First-principles data

Pb2SnSSe2 (Imm2) / LAK / computed electronic band gap: 0.48 eV
hexagonal Mn3CdGe2 (P6/mmm) / SevenNet-0 (machine-learned potential) (remark: without LO-TO splitting) / maximum zone-center phonon frequency (no LO-TO splitting): 294 cm-1
orthorhombic Ru3In2B2 (Cmmm) / TM / density of states within about 0.2 eV of the Fermi energy: 0.576 states/eV per atom
monoclinic YLuH2O2S2 (Pm), +2.4% biaxial strain in the (001) plane / SCAN / average electron effective mass: 1.39 mₑ
triclinic C9H8INO2S (P-1), at 6 GPa / PET-MAD-S 1.6+D3(BJ) (machine-learned potential) / min. optical phonon freq. at Γ (imag. as negative): 60.63 cm-1
cubic TiCo7 (Fm-3m), -1.5% biaxial strain in the (001) plane / r2SCAN (remark: doubtful) / magnetic moment per atom: 1.30 μ_B/atom
SrRu2Ga5 (Immm), on the lattice of SrCo2Ga5 / HSE12s / density of states within about 0.2 eV of the Fermi energy: 0.402 states/eV per atom
triclinic SbAsSe4 (P-1) / r²SCAN+D3(BJ) / volume: 27.7 Å^3/atom
orthorhombic HfPbO4 (Cmmm), on the lattice of HfSnO4 / GLLB-SC / computed E_g^dir: 3.668 eV
tetragonal Fe4Co3Mn (I4/mmm) / MACE-MPA-0 (machine-learned potential) / bulk modulus K: 180 GPa
HgBiAsSe (R3m) / PBEsol (remark: without LO-TO splitting) / maximum zone-center phonon frequency (no LO-TO splitting): 203 cm-1
hexagonal Ta4Ni3 (P6/mmm) / HSE06 / computed electronic band gap: 0.00 eV
orthorhombic Mn2Ir5Rh5 (Pmmm), +3% shear strain between [010] and [100] / r2SCAN / density of states within about 0.4 eV of the Fermi energy: 0.953 states/eV per atom / electron spin polarization in an energy window around E_F: 26.03 % / largest atomic spin magnetic moment: 3.468 μ_B
changchengite (IrBiS), -2.4% uniaxial strain along [001] / r²SCAN+D3(BJ)+SOC / volume: 19.2 Å^3/atom
rhombohedral Sc6WO12 (R-3), at 3 GPa / r2SCAN (remark: doubtful) / average electron effective mass: 4.58 mₑ
tetragonal CdHgSeTe (P4/nmm) / HLE17 / density of states within about 0.2 eV of the Fermi energy: 0.434 states/eV per atom
cubic AuIn2 (Fm-3m), -0.75% uniaxial strain along [111] / HSE06 / computed electronic band gap: 0.00 eV [measured: unstrained AuIn2 (Fm-3m): band gap = 0 eV (a metal, no gap)]
rhombohedral Pb7SSe5Te (R3m) / PBEsol (remark: doubtful: the gap is so narrow that the bands may be inverted) / average electron effective mass: 0.11 mₑ
hexagonal CsZnP (P-6m2), -0.8% uniaxial strain along [1-100] / HSE06 / computed E_g^dir: 1.472 eV / directionally averaged hole effective mass (harmonic mean): 0.290 mₑ / energy difference ΔE with respect to the unstrained lattice: 0.503 meV/atom / stress along the uniaxial loading direction (positive for tension): -0.707 GPa
monoclinic CoRuCu10 (Cm), Imm2 order / HSE06 / magnetic moment per atom: 0.13 μ_B/atom
orthorhombic CTe2 (Pbcn), at 0.5 GPa / GW (G₀W₀@r²SCAN) / computed electronic band gap: 1.82 eV
Ag5Al (Cmmm) / PBEsol / volume: 16.4 Å^3/atom
monoclinic CoPtPd6Si8 (Pm) / AM05 (remark: doubtful: it includes the strain energy of another functional's geometry) / formation enthalpy: -0.62 eV/atom
tetragonal NbF4 (I4/mmm), +2% biaxial strain in the (001) plane / r²SCAN+D3(BJ) / ε_zz (z normal to the (001) plane): -0.228 %
Ba2BiNbO6 (C2/m) / MGGAC / computed E_g^dir: 2.354 eV [measured: Ba2BiNbO6 (double perovskite, R-3): smallest direct gap = 3.24 eV (film, UV-vis transmission and reflection)]
orthorhombic SO2 (Aea2), at 6 GPa / PET-MAD-S 1.6+D3(BJ) (machine-learned potential) / volume: 13.7 Å^3/atom [measured: SO2 (Aea2) at ambient pressure: volume = 18.45 Å³/atom (143 K, diffraction)]
orthorhombic MoS3 (Pnma), -1.2% biaxial strain in the (001) plane / r²SCAN+rVV10 / average electron effective mass: 1.18 mₑ
α-quartz SiO2 (P3221), +3.6% shear strain between [11-20] and [0001] / HSE06 / computed E_g^dir: 7.984 eV / median energy of optical excitations: 15.88 eV / energy difference ΔE with respect to the unstrained lattice: 2.819 meV/atom / shear stress component: 1.914 GPa [measured: unstrained SiO2 (P42/mnm): optical gap = 8.75 eV (single crystal, 290 K, optical absorption threshold)]
tetragonal La2CrAlO6 (P4/mmm), on the lattice of Ac2CrAlO6 / r2SCAN / elastic stiffness c44: 114.1 GPa / largest atomic spin magnetic moment: 2.487 μ_B / ν_H: 0.220 / longitudinal wave velocity of the polycrystalline aggregate: 7.044 km/s / shear sound speed (polycrystalline): 4.219 km/s / Debye characteristic temperature from elastic data: 609.2 K
NiAs-type CrTe / vdW-DF-cx / magnetic moment per atom: 1.95 μ_B/atom [measured: saturation moment per atom = 1.2 μB]
monoclinic CH7N3O3 (P21/c) / r2SCAN / computed E_g^dir: 4.019 eV
rhombohedral Rh4Sb4SeS3 (R3), +3% biaxial strain in the (0001) plane / SCAN+rVV10 (remark: doubtful) / average electron effective mass: 2.20 mₑ